Calculated properties

vdW-DF-cx gives Pb2VO2(SeO3)2Cl (P2_1) a formation energy from the elements of -1.41 eV atom⁻¹.
vdW-DF3-opt2 predicts that Na2MoO4 (Fd-3m) has a formation energy from the elements of -2.21 eV atom⁻¹. Measurements on it find a formation enthalpy of -1465 kJ/mol (298 K).
vdW-DF2 gives rock-salt TaC (Fm-3m) a formation energy from the elements of -0.43 eV atom⁻¹. Experimentally, TaC (Fm-3m) has a formation enthalpy of -144.1 kJ/mol, or -0.7467 eV/atom (compiled thermochemical value).
DFT (PBEsol) predicts that CsCl-type CsBr (Pm-3m) has a formation energy from the elements of -1.78 eV atom⁻¹. Experimentally, it has a formation enthalpy of -405.8 kJ/mol (298.15 K, evaluated thermochemical data).
DFT (PBEsol) predicts that La2O2Te (I4/mmm) has a formation energy from the elements of -3.05 eV atom⁻¹.
r2SCAN+rVV10 gives ZrNiSn half-Heusler a formation energy from the elements of -0.77 eV atom⁻¹.
DFT (PBEsol) predicts that chalcopyrite AgGaSe2 (I-42d) has a formation energy from the elements of -0.41 eV atom⁻¹. In experiments on AgGaSe2 (I-42d), the formation enthalpy is -239.4 kJ/mol (298 K, EMF).
hybrid DFT (HSE06) predicts that D022 VAl3 (I4/mmm) has a formation energy from the elements of -0.36 eV atom⁻¹. Experimentally, VAl3 (I4/mmm) has a formation enthalpy of -111 kJ/mol (at 298 K, by calorimetry).
DFT (LDA) gives β-K2SO4-type Tl2SeO4 (remark: it relaxed far from the starting structure) a formation energy from the elements of -0.97 eV atom⁻¹. In the lab, it shows a formation enthalpy of -151 kcal/mol (298 K).
OFR2 gives Co2FeSi (Fm-3m) a formation energy from the elements of -0.38 eV atom⁻¹. In experiments on Co2FeSi (Fm-3m), the formation enthalpy is -154 kJ/mol (powder, 298 K, high-temperature direct synthesis calorimetry).
HSEsol gives rock-salt BaO (Fm-3m) a formation energy from the elements of -2.64 eV atom⁻¹. Measurements on BaO (Fm-3m) find a formation enthalpy of -558 kJ/mol, or -2.89 eV/atom (298 K).
B3LYP predicts that Co2MnGe (Fm-3m) has a formation energy from the elements of -0.10 eV atom⁻¹. In experiments on Co2MnGe (Fm-3m), the formation enthalpy is -126.4 kJ/mol (powder, 298 K, high-temperature direct synthesis calorimetry).
DFT (PBEsol) gives huntite-type YAl3(BO3)4 a formation energy from the elements of -2.90 eV atom⁻¹.
HSE06+D3 predicts that MoI2 (Cmce) has a formation energy from the elements of -0.37 eV atom⁻¹. As measured, it has a formation enthalpy of -105 kJ/mol.
r2SCAN+D4 gives CoGa3 (P4_2/mnm) a formation energy from the elements of -0.20 eV atom⁻¹. Experiment gives it a formation enthalpy of -118 kJ/mol (give or take 0.023, by high-temperature direct synthesis calorimetry).
revTPSS predicts that triclinic RuP4 has a formation energy from the elements of -0.43 eV atom⁻¹.
DFT (PBE) gives PbVO3Cl (Pnma) a formation energy from the elements of -1.89 eV atom⁻¹.
RPA predicts that HgF (I4/mmm) (on the r2SCAN+rVV10 structure) has a formation energy from the elements of -1.25 eV atom⁻¹. Measurements on HgF (I4/mmm) find a formation enthalpy of -492 kJ/mol for Hg2F2 (tetragonal, 298 K).
vdW-DF2 predicts that Ca4Al6WO16 (I-43m) has a formation energy from the elements of -3.35 eV atom⁻¹.
optB88-vdW predicts that B20 MnSi (P213) has a formation energy from the elements of -0.35 eV atom⁻¹. In experiments on it, the formation enthalpy is -0.315 eV/atom (298 K).
r2SCAN+D3 gives A15 V3Ga a formation energy from the elements of -0.25 eV atom⁻¹.
DFT (LDA) gives cubic BP a formation energy from the elements of -0.45 eV atom⁻¹. Measurements on BP (F-43m) find a formation enthalpy of -115 kJ/mol (give or take 0.024, from β-rhombohedral boron and white phosphorus, at 298 K, by fluorine combustion calorimetry).
LAK predicts that In6S7 (P2_1/m) has a formation energy from the elements of -0.79 eV atom⁻¹.
DFT (r2SCAN) predicts that chalcopyrite LiGaTe2 (I-42d) has a formation energy from the elements of -0.75 eV atom⁻¹.
optB88-vdW gives LaAgSb2 (P4/nmm) a formation energy from the elements of -0.75 eV atom⁻¹.
BEEF-vdW predicts that BN (F-43m) has a formation energy from the elements of -1.12 eV atom⁻¹. In the lab, it shows a formation enthalpy of -266.9 kJ/mol (powder, 298.15 K, fluorine bomb calorimetry).
DFT (r2SCAN) gives Cs2SnP2Se6 (P2_1/c) a formation energy from the elements of -0.72 eV atom⁻¹.
rev-vdW-DF2 predicts that CsBi4Te6 (C2/m) has a formation energy from the elements of -0.37 eV atom⁻¹.
r2SCAN-L gives K2CuNbS4 (Fddd) a formation energy from the elements of -1.20 eV atom⁻¹.
BEEF-vdW gives NaInTe2 (I4/mcm) a formation energy from the elements of -0.58 eV atom⁻¹.
DFT (r2SCAN) predicts that half-Heusler HfNiSn (F-43m) has a formation energy from the elements of -0.69 eV atom⁻¹.
B3LYP gives CeRhAs (Pnma) a formation energy from the elements of -1.31 eV atom⁻¹.